{"formula": "tetragonal BiOBr", "sg": "P4/nmm", "case": "+1.5% uniaxial strain along [100]", "xc": "optB88-vdW", "remark": "without LO-TO splitting", "highest zone-center phonon frequency [cm-1]": 430}
{"formula": "cubic Ag2O", "sg": "Pn-3m", "case": "+2.4% shear strain between [001] and [110]", "xc": "r2SCAN meta-GGA", "remark": "without LO-TO splitting", "highest zone-center phonon frequency [cm-1]": 553, "lab value": "unstrained Ag2O (Pn-3m): highest zone-centre phonon = 540 cm⁻¹ (powder, 300 K, far-infrared absorption)"}
{"formula": "NbSiC2", "sg": "P3m1, trigonal", "xc": "SevenNet-0 (machine-learned potential)", "remark": "without LO-TO splitting", "highest zone-center phonon frequency [cm-1]": 797}
{"formula": "Ga3PAsSb", "sg": "Imm2, orthorhombic", "xc": "DFT (PBE)", "remark": "without LO-TO splitting", "highest zone-center phonon frequency [cm-1]": 319}